Simulation summary

crystal	space group	case	experiment	functional	result
β-HgS	-	+3% equibiaxial strain in (001)	unstrained HgS (F-43m): volume 25.05 Å³/atom (diffraction)	r²SCAN	atomic volume 26.3 A^3/atom
Rh2CuSi	Fm-3m	-	-	PBEsol	ρ(300 K) 5.8 μΩ·cm
LaZnSi	P6̄m2, no. 187	-	-	sX-LDA	DOS within ~0.2 eV of EF 0.792 states/eV per atom; average Fermi velocity 3.291 10⁵ m/s
BiAlF₆	R3̄, no. 148	-	-	PBEsol	lowest optical phonon frequency at Γ (imaginary shown as negative) 101.6 cm^-1; ⟨ε∞⟩ 2.453; zero-frequency electronic refractive index (directional average) 1.566; optical birefringence (extraordinary minus ordinary) 0.007
MgGa₂GeN₄	I4̄2m, no. 121	-	-	LDA	ΔEf -0.83 eV/atom
AlB2-type TiB2	P6/mmm	-	-	MN12-L	DOS within ~0.4 eV of EF 0.132 states/eV per atom
ordered NiMo₀.₅W₀.₅Ge₂Si₂	C222, no. 21	-	-	r²SCAN	DOS within ~0.4 eV of EF 0.646 states/eV per atom
ordered In₀.₂Al₀.₈As₀.₈Sb₀.₂	R3m, no. 160	-	-	r²SCAN	theoretical density 4.246 g/cm³; ⟨dNN⟩ 2.485 angstrom; lattice constant a 4.144 angstrom; lattice parameter c 50.80 angstrom; As-site bond length averaged over the 4 nearest neighbours 2.513 angstrom